Simulation summary

- hexagonal lanthanum sesquioxide: DFT-LDA (remark: doubtful) hole effective mass mh* harmonically averaged over directions 1.725 mₑ
- B2 CoFe (Pm-3m): r2SCAN meta-GGA cell volume per atom 11 Å³/atom [observed: volume = 11.66 Å³/atom (diffraction)]
- Na5InGe2 (P21/m): DFT (PBEsol) a 5.758 Å, lattice parameter b 9.297 Å, c-axis length 8.291 Å, ρ 2.825 g/cm3, average nearest-neighbour interatomic distance 2.866 Å, angle between the a and c axes of the conventional cell 96.52 °
- tetragonal Al6WTi (P4/mmm), -2.4% (001) biaxial strain: EAM (force field) lowest zone-center optical phonon frequency (negative if imaginary) 88.01 cm-1
- nickel: AM05 cell volume per atom 10 Å³/atom [observed: volume = 10.94 Å³/atom (diffraction)]
- rhombohedral CdPb3Se4 (R-3m): DFT (PBE) (remark: doubtful: it includes the strain energy of another functional's geometry) E_form -0.5 eV atom⁻¹
- SnTi3Se8, two-dimensional crystal, isotropic in-plane strain of -1%: DFT (PBEsol) workfunction 5.3 eV
- rock-salt rubidium fluoride: GW (G0W0@PBE) computed Eg^dir 8.839 eV [observed: band gap = 10.3 eV (NaCl structure)]
- tetragonal Al4ZnPt (I422), -1.6% [001] uniaxial strain: DFT-LDA cell volume per atom 15 Å³/atom
- tetragonal ordered ZnS0.5Se0.5 (P-4m2), P = 3 GPa: Stillinger-Weber (force field) cell volume per atom 21 Å³/atom
- LaScAl2O6 (Imm2): HSE06 hybrid DFT computed band gap 5.5 eV
- cubic potassium hexachlorotellurate(IV) (Fm-3m), P = 4 GPa: DFT (PBEsol) hole effective mass mh* harmonically averaged over directions 1.276 mₑ
- orthorhombic Te2Nb2O9 (Fdd2): MACE-MPA-0 (machine-learned potential) lowest zone-center optical phonon frequency (negative if imaginary) -35.85 cm-1
- ilmenite sodium metaniobate: DFT-LDA computed band gap 3.9 eV [observed: NaNbO3 (Pbcm): band gap = 3.4 eV (photoconductivity)]
- tetragonal lanthanum aluminium oxide (I4/mcm), +1% [001] uniaxial strain: PET-MAD-S 1.6 (machine-learned potential) cell volume per atom 11 Å³/atom [observed: unstrained LaAlO3 (Pm-3m): volume = 11.11 Å³/atom (diffraction)]
- KPb2Br5 (I4/mcm): DFT (PBE) E_form -1.2 eV atom⁻¹